First-principles data

MnP-type palladium monosilicide (No. 62) (under an applied pressure of 1.5 GPa) was studied in DFT (r2SCAN), where its unit-cell parameter a equals 5.559 Å, its lattice parameter b equals 3.451 Å, its c equals 6.115 Å, its calculated density equals 7.617 g/cm³, its mean nearest-neighbour distance equals 2.433 Å and its minimum first-shell distance around Pd equals 2.433 Å. Experimentally, PdSi (Pnma) has a = 5.65, b = 3.4, c = 6.15 Å (powder, X-ray diffraction, on the paper's own axes). Experimentally, PdSi (Pnma) at ambient pressure has a density of 7.69 g/cm³. Within DFT (r2SCAN), Fe3Pt2Ni3 (P-4m2) is found to have a unit-cell parameter a of 3.675 Å, a c of 7.393 Å, a calculated density of 12.20 g/cm³ and a mean nearest-neighbour distance of 2.582 Å. Within r²SCAN+rVV10, monoclinic HfSnPt2Se8 (No. 10) ((001)-plane biaxial strain: +0.75%) is found to have a unit-cell parameter a of 6.438 Å, a lattice parameter b of 3.791 Å, a c of 11.78 Å, a calculated density of 7.618 g/cm³, a mean nearest-neighbour distance of 2.565 Å and a minimum first-shell distance around Sn of 2.659 Å. RuCoSi (P4/nmm) (-3% biaxial strain in the (001) plane) was studied in DFT-PBEsol, where its unit-cell parameter a equals 3.403 Å, its c equals 5.967 Å, its calculated density equals 9.039 g/cm³, its mean nearest-neighbour distance equals 2.319 Å, its minimum first-shell distance around Co equals 2.291 Å and its maximum distance from Co to its first-shell neighbors equals 2.670 Å.